Calculated properties

crystal  symmetry  system  functional  result  lab value
PbAg2AsI  P3m1, No. 156  -  SCAN  computed smallest direct gap 0.883 eV  -
Mo2N  R-3m  -  LDA  volume 12 Å³ per atom  Mo2N (I41/amd): volume 11.76 Å³/atom (diffraction)
IrLaKO4  I4mm, No. 107  -  PBEsol  volume 14 Å³ per atom  -
Ti8C5  R-3m  +1.5% uniaxial strain along [0001]  PBE  lattice constant a 6.119 Å; lattice constant c 15.10 Å; density 4.508 g/cm³; mean distance to the nearest neighbour 2.119 Å; shortest distance from Ti to its first shell of neighbours 2.108 Å; longest distance from Ti to its first shell of neighbours 2.172 Å  unstrained Ti8C5 (trigonal ordered, R-3m): a = 6.115, c = 14.9 Å